Relaxed structures from a DFT study of interstitial Ag in InSe (R3m)

They can include metastable forms and reference structures, such as a clean host or a free molecule. Learned potentials proposed many of the starting structures, and made any amorphous part.

A periodic cell (1 Ag, 24 In and 24 Se atoms, charge +1), relaxed in r2SCAN+rVV10:
49
Lattice="-8.0384 2.3205 -8.4174 -2.0096 -8.1217 -8.4174 -10.048 1.1602 8.4174" pbc="T T T"
In -10.039 -5.809 -14.077
Se -10.087 -3.478 -12.82
Se -10.088 -5.83 -9.766
Se -6.038 -5.841 -9.792
Se -8.077 -2.314 -9.782
Se -12.104 -2.306 -9.583
In -8.057 -4.659 -8.565
In -16.076 -4.687 -8.417
In -12.061 -4.695 -8.411
In -10.014 -1.131 -8.435
In -14.056 -1.17 -8.138
In -8.065 -4.674 -5.798
In -3.982 -4.667 -5.808
In -6.019 -1.117 -5.813
In -16.081 -4.657 -5.627
In -12.043 -4.653 -5.624
In -10.097 -1.127 -5.648
In -12.046 2.285 -5.634
In -14.066 -1.172 -5.386
Se -6.013 -5.75 -4.487
Se -7.993 -2.342 -4.524
Se -4.046 -2.343 -4.516
Se -14.059 -5.812 -4.365
Se -9.997 -5.78 -4.384
Se -6.034 1.109 -4.394
Se -10.026 1.162 -4.351
Se -16.139 -2.361 -4.304
Se -11.99 -2.361 -4.292
Se -14.061 1.221 -4.302
Ag -6.04 -3.438 -2.852
Se -14.049 -1.157 -1.38
Se -12.01 -4.663 -1.343
Se -10.036 -1.17 -1.314
Se -2.005 -1.156 -1.305
Se -12.058 2.33 -1.305
Se -16.069 2.364 -1.349
Se -7.976 -4.612 -1.162
Se -6.019 -1.217 -1.144
In -14.06 -3.499 -0.161
In -16.08 0.011 -0.163
In -12.062 -0.009 -0.067
In -10.078 -3.458 -0.003
In -8.081 0.014 0.001
In -3.969 0.026 -0.002
In -12.005 0.027 2.729
In -10.061 -3.483 2.784
In -8.036 0.009 2.789
Se -10.048 -1.157 4.048
In -10.032 1.161 8.385

A periodic cell (1 Ag, 24 In and 24 Se atoms, charge -1), relaxed in r2SCAN+rVV10 with forces of up to 0.11 eV/Å left:
49
Lattice="-8.0384 2.3205 -8.4174 -2.0096 -8.1217 -8.4174 -10.048 1.1602 8.4174" pbc="T T T"
In -10.028 -5.631 -13.973
Se -10.012 -3.369 -12.683
Se -8.028 -2.356 -9.78
Se -10.01 -5.833 -9.731
Se -5.963 -5.815 -9.707
Se -12.021 -2.358 -9.705
In -12.024 -4.678 -8.456
In -7.994 -4.65 -8.473
In -16.042 -4.695 -8.442
In -14.009 -1.186 -8.447
In -9.964 -1.182 -8.373
In -7.954 2.21 -8.328
Ag -4.818 -1.744 -6.371
In -7.273 -0.468 -6.339
In -16.114 -4.73 -5.657
In -12.055 -4.684 -5.677
In -8.006 -4.576 -5.692
In -14.081 -1.191 -5.668
In -3.969 -4.588 -5.619
In -10.212 -1.263 -5.598
Se -14.049 -5.844 -4.396
Se -10.002 -5.794 -4.429
Se -6.006 -5.788 -4.421
Se -16.072 -2.371 -4.409
Se -8.07 -2.303 -4.421
Se -14.025 1.139 -4.396
Se -10.042 1.146 -4.411
Se -6.056 1.13 -4.401
Se -12.18 -2.42 -4.315
Se -3.815 -2.405 -4.152
Se -13.819 -1.326 -1.541
Se -16.023 2.343 -1.381
Se -11.982 -4.734 -1.278
Se -7.984 -4.679 -1.278
Se -9.98 -1.208 -1.277
Se -5.971 -1.192 -1.32
Se -12.023 2.252 -1.281
Se -1.942 -1.182 -1.226
In -15.865 -0.098 -0.354
In -13.964 -3.513 -0.03
In -10.011 -3.538 -0.02
In -12.034 -0.082 -0.005
In -7.973 -0.031 -0.047
In -3.984 -0.018 -0.025
In -7.955 0.013 2.725
In -10.026 -3.492 2.766
In -12.004 -0.066 2.824
In -3.991 0.003 2.753
Se -9.916 -1.167 4.017

A periodic cell (1 Ag, 24 In and 24 Se atoms, atomic moments summing to 0.6 μB), relaxed in r2SCAN+rVV10:
49
Lattice="-8.0384 2.3205 -8.4174 -2.0096 -8.1217 -8.4174 -10.048 1.1602 8.4174" pbc="T T T"
In -10.066 -5.825 -14.075
Se -10.102 -3.49 -12.82
Se -10.084 -5.836 -9.764
Se -6.04 -5.839 -9.793
Se -8.089 -2.307 -9.771
Se -12.101 -2.328 -9.614
In -8.056 -4.657 -8.561
In -10.052 -1.086 -8.457
In -16.083 -4.676 -8.399
In -12.045 -4.689 -8.408
In -14.035 -1.171 -8.173
In -8.056 -4.669 -5.788
In -4.002 -4.665 -5.79
In -6.036 -1.136 -5.796
In -10.067 -1.128 -5.667
In -16.077 -4.67 -5.609
In -12.043 -4.653 -5.618
In -14.075 -1.181 -5.416
Se -7.995 -2.359 -4.494
Se -4.029 -2.326 -4.522
Se -9.99 -5.784 -4.383
Se -6.023 -5.716 -4.447
Se -6.052 1.101 -4.395
Se -14.047 -5.811 -4.344
Se -16.148 -2.365 -4.301
Se -11.997 -2.348 -4.315
Se -10.041 1.15 -4.345
Se -14.053 1.206 -4.331
Ag -6.035 -3.428 -2.865
Se -14.045 -1.154 -1.362
Se -1.988 -1.122 -1.372
Se -12.013 -4.655 -1.325
Se -10.021 -1.185 -1.319
Se -12.061 2.337 -1.287
Se -16.067 2.355 -1.336
Se -7.978 -4.618 -1.165
Se -6.022 -1.226 -1.187
In -16.089 0.002 -0.151
In -14.072 -3.501 -0.149
In -12.033 -0.008 -0.064
In -10.063 -3.468 0.013
In -8.06 0.004 -0.006
In -3.971 -0.002 -0.016
In -11.997 0.035 2.73
In -10.07 -3.473 2.804
In -8.042 0.002 2.787
In -3.987 0 2.779
Se -10.047 -1.148 4.072
In -10.045 1.155 8.378

A periodic cell (1 Ag, 24 In and 24 Se atoms, charge +1), relaxed in r2SCAN+rVV10 with forces of up to 0.25 eV/Å left:
49
Lattice="-8.0384 2.3205 -8.4174 -2.0096 -8.1217 -8.4174 -10.048 1.1602 8.4174" pbc="T T T"
In -10.013 -5.784 -14.093
Se -9.968 -3.454 -12.843
Se -10.029 -5.756 -9.764
Se -6.022 -5.771 -9.753
Se -11.997 -2.332 -9.787
Se -7.992 -2.303 -9.523
In -16.038 -4.641 -8.505
In -12.033 -4.622 -8.463
In -8.025 -4.711 -8.404
In -10.101 -1.109 -8.419
In -5.989 -1.131 -8.176
In -13.97 -1.133 -5.836
In -16.053 -4.729 -5.725
In -12.044 -4.614 -5.675
In -3.984 -4.648 -5.659
In -8.018 -4.657 -5.622
In -10.042 -1.139 -5.636
In -6.002 -1.148 -5.425
Se -16.034 -2.292 -4.63
Se -14.053 1.155 -4.499
Se -14.038 -5.799 -4.393
Se -10.053 -5.822 -4.402
Se -5.985 -5.8 -4.374
Se -12.076 -2.293 -4.401
Se -10.015 1.197 -4.397
Se -3.932 -2.352 -4.332
Se -8.069 -2.341 -4.336
Se -5.998 1.24 -4.329
Ag -16.198 -0.268 -2.88
Se -12.089 -4.663 -1.392
Se -8.019 -4.665 -1.385
Se -10.05 -1.127 -1.404
Se -5.998 -1.121 -1.399
Se -1.99 -1.16 -1.335
Se -12.017 2.327 -1.341
Se -14.093 -1.135 -1.199
Se -16.071 2.247 -1.245
In -10.06 -3.476 -0.206
In -5.992 -3.465 -0.184
In -11.993 0.033 -0.053
In -8.024 0.018 -0.146
In -4.005 0.017 -0.084
In -12.063 -6.949 -0.048
In -14.056 -3.526 -0.03
In -10.074 -3.492 2.555
In -7.997 0.051 2.629
In -12.067 0.022 2.74
In -3.957 0.04 2.713
Se -9.969 -1.193 3.892

A periodic cell (1 Ag, 24 In and 24 Se atoms, charge +1), relaxed in r2SCAN+rVV10:
49
Lattice="-8.0384 2.3205 -8.4174 -2.0096 -8.1217 -8.4174 -10.048 1.1602 8.4174" pbc="T T T"
In -10.021 -5.792 -14.024
Se -10.07 -3.462 -12.778
Se -6.089 -5.87 -9.756
Se -8.128 -2.328 -9.759
Se -10.059 -5.802 -9.685
Se -12.067 -2.282 -9.548
In -16.08 -4.658 -8.441
In -12.078 -4.699 -8.389
In -19.995 -4.585 -8.404
In -8.031 -4.63 -8.447
In -14.124 -1.188 -8.261
In -9.999 -1.208 -8.262
In -4.026 -4.866 -5.819
In -6.216 -1.064 -5.809
In -8.005 -4.614 -5.656
In -16.083 -4.67 -5.647
In -12.064 -4.625 -5.594
In -14.098 -1.177 -5.496
In -10.035 -1.179 -5.492
In -12.073 2.343 -5.492
Se -3.998 -2.32 -5.049
Se -14.073 -5.84 -4.367
Se -10.013 -5.781 -4.388
Se -6.017 1.12 -4.358
Se -6.005 -5.733 -4.324
Se -16.145 -2.364 -4.335
Se -12.063 -2.341 -4.275
Se -7.968 -2.33 -4.312
Se -14.086 1.161 -4.27
Se -10.012 1.184 -4.314
Ag -3.969 -2.289 -2.571
Se -12.015 -4.664 -1.369
Se -9.991 -1.187 -1.368
Se -16.076 2.362 -1.367
Se -12.054 2.381 -1.358
Se -14.084 -1.173 -1.283
Se -8.017 -4.63 -1.243
Se -6.002 -1.182 -1.132
Se -2.027 -1.166 -1.082
In -14.079 -3.566 -0.159
In -16.154 0.029 -0.151
In -12.003 0.027 -0.178
In -10.062 -3.474 -0.029
In -8.101 0.019 0.022
In -4.04 0.07 0.156
In -11.852 0.113 2.578
In -10.071 -3.477 2.765
In -8.018 -0.006 2.815
Se -10.065 -1.153 4.041

A periodic cell (1 Ag, 24 In and 24 Se atoms, charge -1), relaxed in r2SCAN+rVV10:
49
Lattice="-8.0384 2.3205 -8.4174 -2.0096 -8.1217 -8.4174 -10.048 1.1602 8.4174" pbc="T T T"
In -10.035 -5.848 -14.031
Se -9.979 -3.505 -12.81
Se -5.94 -5.862 -9.863
Se -10.131 -5.777 -9.772
Se -8.092 -2.351 -9.725
Se -12.077 -2.289 -9.689
In -12.245 -4.727 -8.583
In -10.039 -1.043 -8.513
In -16.138 -4.689 -8.43
In -6.118 -1.267 -8.421
In -8.057 2.3 -8.401
In -9.238 -4.022 -7.794
Ag -6.786 -5.258 -7.551
In -11.967 -4.651 -5.805
In -16.038 -4.658 -5.653
In -18.039 -1.178 -5.65
In -14.049 -1.182 -5.674
In -9.982 -1.249 -5.737
In -4.028 -4.72 -5.638
In -6.028 -1.22 -5.635
In -11.968 2.298 -5.63
In -7.836 -4.774 -5.188
Se -12.022 -2.366 -4.469
Se -14.016 -5.802 -4.43
Se -3.998 -2.372 -4.384
Se -16.035 -2.337 -4.374
Se -14.049 1.148 -4.433
Se -9.99 1.068 -4.356
Se -5.978 1.124 -4.388
Se -10.101 -5.857 -4.308
Se -8.017 -2.292 -4.261
Se -5.725 -6.015 -4.047
Se -2.007 -1.075 -1.363
Se -12.239 2.201 -1.374
Se -11.995 -4.667 -1.266
Se -8.04 -4.677 -1.288
Se -14.104 -1.219 -1.27
Se -10.076 -1.174 -1.275
Se -6.04 -1.132 -1.261
Se -16.131 2.254 -1.246
In -14.059 -3.554 -0.062
In -8.072 0.088 -0.058
In -10.018 -3.479 -0.003
In -6.051 -3.465 -0.026
In -12.108 -0.055 -0.001
In -4.004 0.037 -0.042
In -8.023 0.013 2.727
In -12.047 -0.017 2.774
Se -10.014 -1.174 4.019

A periodic cell (1 Ag, 24 In and 24 Se atoms, charge -1), relaxed in r2SCAN+rVV10 with forces of up to 0.13 eV/Å left:
49
Lattice="-8.0384 2.3205 -8.4174 -2.0096 -8.1217 -8.4174 -10.048 1.1602 8.4174" pbc="T T T"
In -10.055 -5.785 -14.065
Se -10.016 -3.454 -12.845
Se -11.965 -2.346 -9.895
Se -10.069 -5.684 -9.783
Se -6.099 -5.842 -9.671
Se -7.971 -2.327 -9.701
In -16.125 -4.525 -8.487
In -12.063 -4.545 -8.464
In -10.03 -1.208 -8.505
In -4.101 -4.655 -8.439
In -8.073 -4.639 -8.411
Ag -12.812 -1.632 -7.622
In -16.074 -4.599 -5.702
In -3.998 -4.627 -5.661
In -10.072 -1.206 -5.663
In -6.005 -1.142 -5.655
In -8.047 -4.654 -5.622
In -11.991 -4.625 -5.641
In -13.882 -1.23 -5.249
Se -14.065 -5.78 -4.44
Se -10.018 -5.848 -4.359
Se -6 -5.802 -4.398
Se -7.994 -2.31 -4.4
Se -4 -2.304 -4.386
Se -10.044 1.135 -4.396
Se -6.01 1.185 -4.405
Se -16.127 -2.34 -4.335
Se -14.066 1.228 -4.268
Se -11.795 -2.48 -4.086
Se -12.262 -4.723 -1.388
Se -8.153 -4.581 -1.353
Se -14.079 -1.163 -1.3
Se -6.111 -1.159 -1.305
Se -2.056 -1.185 -1.278
Se -10.084 -1.096 -1.278
Se -16.122 2.332 -1.28
Se -12.079 2.39 -1.272
In -10.274 -3.53 -0.162
In -8.053 0.159 -0.09
In -4.123 -0.085 -0.011
In -16.053 0.027 -0.008
In -0.061 -0.016 -0.007
In -12.093 0.054 -0.04
In -7.29 -2.819 0.62
In -9.987 -3.461 2.617
In -12.063 0.016 2.729
In -8.001 -0.044 2.687
In -4.035 -0.026 2.775
Se -10.039 -1.171 3.945

A periodic cell (1 Ag, 24 In and 24 Se atoms, charge +1), relaxed in r2SCAN+rVV10 with forces of up to 0.16 eV/Å left:
49
Lattice="-8.0384 2.3205 -8.4174 -2.0096 -8.1217 -8.4174 -10.048 1.1602 8.4174" pbc="T T T"
In -10.077 -5.826 -14.042
Se -10.134 -3.532 -12.721
Se -10.057 -5.847 -9.798
Se -12.12 -2.325 -9.773
Se -8.028 -2.331 -9.794
Se -6.009 -5.829 -9.749
In -12.081 -4.679 -8.572
In -8.051 -4.663 -8.553
In -10.062 -1.157 -8.595
In -16.091 -4.683 -8.428
In -4.072 -4.626 -8.413
In -8.054 2.258 -8.415
In -12.11 -4.699 -5.808
In -8.036 -4.663 -5.778
In -10.045 -1.108 -5.831
In -14.179 -1.114 -5.675
In -6.011 -1.143 -5.675
In -16.082 -4.647 -5.639
In -4.053 -4.646 -5.629
In -18.111 -1.182 -5.39
Se -12.053 -2.333 -4.597
Se -10.07 -5.739 -4.455
Se -8.105 -2.339 -4.493
Se -14.047 -5.777 -4.382
Se -6.087 -5.809 -4.405
Se -4.056 -2.327 -4.352
Se -10.078 1.102 -4.39
Se -6.034 1.149 -4.372
Se -14.074 1.156 -4.352
Se -16.036 -2.364 -4.29
Ag -10.243 -3.323 -2.841
Se -2.015 -1.122 -1.358
Se -12.113 2.283 -1.351
Se -14.06 -1.183 -1.31
Se -6.044 -1.148 -1.311
Se -16.092 2.307 -1.294
Se -12.017 -4.613 -1.152
Se -8.105 -4.63 -1.208
Se -10.057 -1.212 -1.111
In -16.089 -0.03 -0.054
In -6.036 -3.457 -0.041
In -12.126 0.016 0.019
In -7.994 0.033 0.012
In -4.019 -0.01 -0.034
In -10.036 -3.514 0.274
In -12.097 0.005 2.807
In -8.051 -0.013 2.797
In -4.035 -0.021 2.757
Se -10.068 -1.106 4.108

A periodic cell (1 Ag, 24 In and 24 Se atoms, charge -1), relaxed in r2SCAN+rVV10:
49
Lattice="-8.0384 2.3205 -8.4174 -2.0096 -8.1217 -8.4174 -10.048 1.1602 8.4174" pbc="T T T"
In -9.986 -5.865 -14.189
Se -9.99 -3.546 -12.81
Se -12.253 -2.427 -9.861
Se -8.131 -2.276 -9.781
Se -10.071 -5.804 -9.738
Se -6.035 -5.749 -9.721
In -10.276 -1.238 -8.618
In -16.157 -4.743 -8.474
In -12.11 -4.68 -8.476
In -8.073 -4.548 -8.511
In -7.322 -0.488 -7.8
In -9.961 -1.149 -5.838
In -16.067 -4.686 -5.688
In -3.924 -4.654 -5.68
In -12.046 -4.638 -5.697
In -8.019 -4.622 -5.729
In -14.023 -1.167 -5.713
In -5.817 -1.255 -5.306
Se -6.002 -5.806 -4.478
Se -12.004 -2.309 -4.475
Se -10.013 1.138 -4.504
Se -14.039 -5.842 -4.435
Se -10.019 -5.798 -4.441
Se -8.065 -2.356 -4.375
Se -16.023 -2.34 -4.444
Se -14.027 1.15 -4.425
Se -5.999 1.203 -4.316
Se -3.741 -2.49 -4.145
Se -13.931 -1.222 -1.519
Se -12.056 -4.537 -1.417
Se -8.097 -4.703 -1.303
Se -9.964 -1.177 -1.324
Se -6.024 -1.176 -1.338
Se -2.028 -1.116 -1.31
Se -16.144 2.291 -1.326
Se -12.09 2.266 -1.326
In -12.053 -6.804 -0.134
In -6.099 -3.514 -0.075
In -14.05 -3.412 -0.08
In -12.026 -0.069 -0.106
In -4.036 0.035 -0.074
In -10.064 -3.488 -0.04
In -8 0.013 -0.046
Ag -14.887 -0.475 0.688
In -12.033 -0.063 2.726
In -7.991 -0.002 2.726
In -4.003 -0.009 2.694
In -10.033 -3.513 2.751
Se -9.969 -1.178 3.991

A periodic cell (1 Ag, 24 In and 24 Se atoms, charge -1), relaxed in r2SCAN+rVV10:
49
Lattice="-8.0384 2.3205 -8.4174 -2.0096 -8.1217 -8.4174 -10.048 1.1602 8.4174" pbc="T T T"
In -9.816 -5.939 -13.732
Se -9.977 -3.473 -12.75
Se -10.004 -5.835 -9.752
Se -6.011 -5.761 -9.73
Se -12.032 -2.338 -9.728
Se -8.001 -2.277 -9.718
In -16.015 -4.73 -8.476
In -11.971 -4.642 -8.451
In -8.023 -4.614 -8.492
In -14.076 -1.218 -8.471
In -10.036 -1.067 -8.506
In -3.27 -7.444 -7.799
In -3.915 -4.709 -5.774
In -15.999 -4.716 -5.656
In -11.962 -4.653 -5.68
In -7.984 -4.651 -5.722
In -18.029 -1.218 -5.678
In -14.006 -1.17 -5.692
In -5.889 -1.194 -5.662
In -9.99 -1.142 -5.724
Se -5.955 -5.828 -4.508
Se -7.978 -2.328 -4.466
Se -13.966 1.162 -4.473
Se -13.936 -5.832 -4.406
Se -9.959 -5.822 -4.415
Se -15.999 -2.364 -4.417
Se -3.911 -2.402 -4.375
Se -11.982 -2.328 -4.431
Se -10.052 1.115 -4.357
Se -5.715 0.979 -4.14
Se -15.874 2.239 -1.511
Se -6.188 -1.284 -1.437
Se -14.011 -1.067 -1.411
Se -2.068 -1.116 -1.361
Se -12.075 -4.684 -1.317
Se -8.031 -4.724 -1.304
Se -10.064 -1.232 -1.29
Se -11.936 2.303 -1.297
In -4.217 -0.082 -0.2
In -14.022 -3.336 -0.138
In -16.006 0.04 -0.068
In -8.064 -0.047 -0.059
In -10.08 -3.593 -0.045
In -12.027 -0.014 -0.025
Ag -16.949 2.853 0.669
In -3.888 0.008 2.577
In -7.952 -0.02 2.719
In -11.998 -0.044 2.765
Se -9.952 -1.196 3.988

A periodic cell (1 Ag, 64 In and 64 Se atoms, charge +1), relaxed in r2SCAN+rVV10:
129
Lattice="-16.0767 0 0 -8.0384 -13.9229 0 -8.0384 -4.641 16.8348" pbc="T T T"
In -16.127 -13.907 0.027
In -12.008 -13.907 0.026
In -20.106 -7.011 0.024
In -8.03 -7.014 0.025
In -18.053 -3.45 0.024
In -10.086 -3.449 0.027
In -6.028 -3.486 0.272
In -24.112 -13.92 2.767
In -20.095 -13.92 2.768
In -16.086 -13.915 2.81
In -12.043 -13.913 2.809
In -22.104 -10.443 2.767
In -18.087 -10.441 2.765
In -14.064 -10.443 2.775
In -10.042 -10.44 2.764
In -20.094 -6.971 2.807
In -16.077 -6.957 2.774
In -12.052 -6.958 2.774
In -8.035 -6.973 2.808
In -18.07 -3.471 2.808
In -14.065 -3.475 2.764
In -10.057 -3.47 2.809
In -6.027 -3.481 3.023
Se -20.096 -11.602 4.034
Se -8.035 -11.603 4.034
Se -18.075 -8.132 4.05
Se -14.065 -8.12 4.036
Se -14.066 -1.156 4.034
Se -14.064 -15.021 4.118
Se -16.08 -11.586 4.051
Se -12.049 -11.585 4.051
Se -10.055 -8.131 4.051
Se -6.026 -8.135 4.067
Se -20.038 -4.669 4.119
Se -8.092 -4.671 4.12
Se -16.058 -4.642 4.051
Se -12.071 -4.642 4.051
Se -10.059 -1.151 4.07
Se -1.996 -1.152 4.068
Se -24.111 -13.919 7.128
Se -20.098 -13.921 7.129
Se -16.089 -13.926 7.128
Se -12.044 -13.926 7.128
Se -18.121 -10.461 7.078
Se -14.066 -10.464 7.067
Se -10.013 -10.46 7.08
Se -22.106 -10.444 7.128
Se -20.106 -6.97 7.127
Se -8.028 -6.97 7.127
Se -16.097 -6.948 7.066
Se -12.036 -6.949 7.065
Se -18.083 -3.465 7.127
Se -10.05 -3.466 7.127
Se -6.029 -3.48 7.142
Se -14.066 -3.441 7.078
In -16.094 -9.291 8.279
In -12.04 -9.29 8.283
In -14.066 -5.781 8.28
In -22.104 -12.761 8.4
In -18.094 -12.756 8.396
In -14.066 -12.767 8.367
In -10.039 -12.756 8.395
In -20.096 -9.29 8.395
In -8.038 -9.289 8.396
In -18.091 -5.796 8.364
In -10.043 -5.797 8.364
In -6.028 -5.804 8.405
In -16.067 -2.314 8.394
In -12.065 -2.315 8.396
In -8.041 -2.317 8.406
In -4.016 -2.317 8.406
In -16.12 -9.306 11.045
In -12.012 -9.305 11.049
In -14.065 -5.744 11.045
In -18.143 -5.764 11.149
In -28.131 -16.237 11.19
In -24.111 -16.237 11.179
In -20.096 -16.235 11.181
In -16.078 -16.238 11.19
In -26.119 -12.759 11.18
In -22.104 -12.759 11.183
In -18.088 -12.758 11.181
In -14.066 -12.819 11.153
In -24.11 -9.281 11.181
In -20.095 -9.28 11.18
In -22.104 -5.8 11.19
In -9.994 -5.767 11.15
Se -14.067 -10.404 12.331
Se -16.049 -6.975 12.321
Se -12.085 -6.975 12.326
Se -18.062 -10.425 12.438
Se -10.069 -10.426 12.438
Se -14.066 -3.504 12.438
Se -24.115 -13.921 12.456
Se -20.094 -13.919 12.458
Se -16.076 -13.914 12.46
Se -12.056 -13.913 12.459
Se -22.103 -10.438 12.457
Se -20.091 -6.96 12.46
Se -8.042 -6.96 12.459
Se -18.08 -3.479 12.459
Se -10.052 -3.48 12.458
Se -6.028 -3.477 12.455
Ag -14.08 -8.103 13.974
Se -28.133 -16.244 15.544
Se -16.078 -16.243 15.545
Se -14.068 -12.762 15.545
Se -22.106 -5.804 15.545
Se -18.087 -5.804 15.546
Se -10.049 -5.804 15.545
Se -24.111 -16.256 15.554
Se -20.102 -16.257 15.552
Se -26.132 -12.754 15.554
Se -22.106 -12.764 15.554
Se -18.08 -12.755 15.553
Se -24.129 -9.28 15.554
Se -20.084 -9.281 15.555
Se -16.039 -9.262 15.691
Se -12.1 -9.262 15.685
Se -14.069 -5.849 15.695
In -26.124 -15.083 16.816
In -22.105 -15.084 16.827
In -18.089 -15.084 16.815
In -14.067 -15.091 16.816
In -24.115 -11.603 16.826
In -20.096 -11.603 16.827
In -22.106 -8.125 16.815
In -20.103 -4.638 16.817
In -8.033 -4.638 16.817

A periodic cell (1 Ag, 24 In and 24 Se atoms, charge +1), relaxed in r2SCAN+rVV10 with forces of up to 0.15 eV/Å left:
49
Lattice="-8.0384 2.3205 -8.4174 -2.0096 -8.1217 -8.4174 -10.048 1.1602 8.4174" pbc="T T T"
In -10.047 -5.837 -14.001
Se -10.089 -3.521 -12.731
Se -10.006 -5.866 -9.827
Se -7.979 -2.358 -9.808
Se -6 -5.822 -9.7
Se -12.08 -2.341 -9.748
In -12.062 -4.74 -8.634
In -10 -1.15 -8.635
In -16.066 -4.656 -8.454
In -8.053 -4.66 -8.503
In -8.032 2.154 -8.365
In -4.099 -4.618 -8.328
In -12.076 -4.807 -5.881
In -9.884 -1.061 -5.879
In -16.049 -4.637 -5.663
In -8.057 -4.638 -5.712
In -5.989 -1.172 -5.663
In -14.232 -1.082 -5.74
In -4.062 -4.639 -5.557
In -18.055 -1.18 -5.399
Se -12.015 -2.321 -4.926
Se -14.018 -5.76 -4.389
Se -6.098 -5.828 -4.37
Se -10.084 -5.742 -4.408
Se -8.056 -2.312 -4.44
Se -14.059 1.149 -4.365
Se -10.061 1.094 -4.37
Se -5.981 1.142 -4.381
Se -15.991 -2.373 -4.278
Se -4.027 -2.317 -4.306
Ag -11.005 -3.1 -2.763
Se -1.996 -1.108 -1.378
Se -12.121 2.243 -1.373
Se -8.114 -4.639 -1.288
Se -14.027 -1.219 -1.297
Se -6.014 -1.156 -1.336
Se -16.067 2.289 -1.292
Se -10.047 -1.212 -1.097
Se -12.034 -4.664 -0.978
In -6.059 -3.48 -0.097
In -16.053 -0.048 -0.047
In -12.115 0.003 0.045
In -7.948 0.028 0.003
In -4.003 -0.027 -0.029
In -9.952 -3.524 0.266
In -12.08 0.004 2.831
In -8.025 0.013 2.799
In -4.01 -0.024 2.762
Se -10.034 -1.105 4.104

The host's own cell (2 In and 2 Se atoms), relaxed in HSE06 with the lattice held:
4
Lattice="-4.0192 0 0 2.0096 -3.4807 0 -2.0096 1.1602 8.4174" pbc="T T T"
In -4.019 0 2.76
Se -2.01 -1.16 4.013
Se -4.019 0 7.144
In 0 -2.32 8.396

A periodic cell (1 Ag, 24 In and 24 Se atoms, charge +1), relaxed in HSE06:
49
Lattice="-8.0384 2.3205 -8.4174 -2.0096 -8.1217 -8.4174 -10.048 1.1602 8.4174" pbc="T T T"
In -10.038 -5.808 -14.079
Se -10.086 -3.477 -12.844
Se -6.04 -5.842 -9.768
Se -8.079 -2.314 -9.758
Se -10.089 -5.831 -9.743
Se -12.106 -2.307 -9.56
In -8.059 -4.66 -8.562
In -16.078 -4.688 -8.414
In -12.062 -4.696 -8.408
In -10.016 -1.132 -8.432
In -14.057 -1.171 -8.136
In -8.064 -4.673 -5.8
In -3.981 -4.666 -5.811
In -6.018 -1.116 -5.815
In -10.095 -1.126 -5.651
In -16.079 -4.656 -5.63
In -12.042 -4.652 -5.626
In -12.044 2.286 -5.637
In -14.065 -1.171 -5.388
Se -6.011 -5.749 -4.511
Se -7.991 -2.341 -4.548
Se -4.045 -2.342 -4.539
Se -14.057 -5.811 -4.389
Se -9.995 -5.779 -4.408
Se -6.033 1.11 -4.418
Se -10.024 1.163 -4.375
Se -16.137 -2.361 -4.328
Se -11.988 -2.36 -4.316
Se -14.059 1.222 -4.326
Ag -6.04 -3.438 -2.852
Se -14.051 -1.158 -1.357
Se -12.011 -4.664 -1.32
Se -10.037 -1.171 -1.29
Se -2.006 -1.156 -1.281
Se -12.06 2.33 -1.281
Se -16.07 2.363 -1.326
Se -7.978 -4.612 -1.138
Se -6.02 -1.218 -1.121
In -14.062 -3.5 -0.159
In -16.081 0.01 -0.16
In -12.064 -0.01 -0.064
In -10.08 -3.459 0
In -8.082 0.013 0.003
In -3.971 0.025 0.001
In -12.004 0.028 2.727
In -10.06 -3.482 2.782
In -8.035 0.011 2.786
Se -10.046 -1.157 4.024
In -10.034 1.16 8.388

A periodic cell (1 Ag, 24 In and 24 Se atoms, net moment 1 μB), relaxed in HSE06:
49
Lattice="-8.0384 2.3205 -8.4174 -2.0096 -8.1217 -8.4174 -10.048 1.1602 8.4174" pbc="T T T"
In -10.071 -5.823 -14.079
Se -10.091 -3.492 -12.835
Se -6.037 -5.841 -9.767
Se -8.093 -2.307 -9.751
Se -10.087 -5.835 -9.741
Se -12.097 -2.331 -9.599
In -8.056 -4.657 -8.554
In -10.058 -1.084 -8.454
In -16.079 -4.683 -8.395
In -12.052 -4.69 -8.407
In -14.031 -1.172 -8.176
In -8.059 -4.671 -5.786
In -3.995 -4.667 -5.786
In -6.034 -1.13 -5.792
In -10.07 -1.118 -5.674
In -16.077 -4.671 -5.61
In -12.036 -4.648 -5.623
In -14.077 -1.177 -5.427
Se -4.02 -2.323 -4.551
Se -6.022 -5.717 -4.472
Se -7.997 -2.358 -4.521
Se -14.04 -5.808 -4.366
Se -9.994 -5.789 -4.397
Se -6.054 1.113 -4.411
Se -14.049 1.206 -4.35
Se -10.041 1.152 -4.358
Se -16.147 -2.366 -4.319
Se -11.999 -2.342 -4.338
Ag -6.038 -3.429 -2.871
Se -1.984 -1.122 -1.357
Se -12.017 -4.655 -1.309
Se -14.049 -1.155 -1.341
Se -10.029 -1.184 -1.3
Se -16.064 2.35 -1.316
Se -12.062 2.329 -1.275
Se -6.027 -1.226 -1.17
Se -7.986 -4.623 -1.135
In -14.07 -3.501 -0.138
In -16.093 0 -0.141
In -12.037 -0.008 -0.061
In -10.07 -3.467 0.017
In -8.064 0.003 -0.003
In -3.972 -0.012 -0.015
In -11.989 0.038 2.725
In -10.069 -3.47 2.802
In -8.037 0.003 2.784
In -3.982 -0.005 2.771
Se -10.041 -1.145 4.054
In -10.044 1.154 8.38
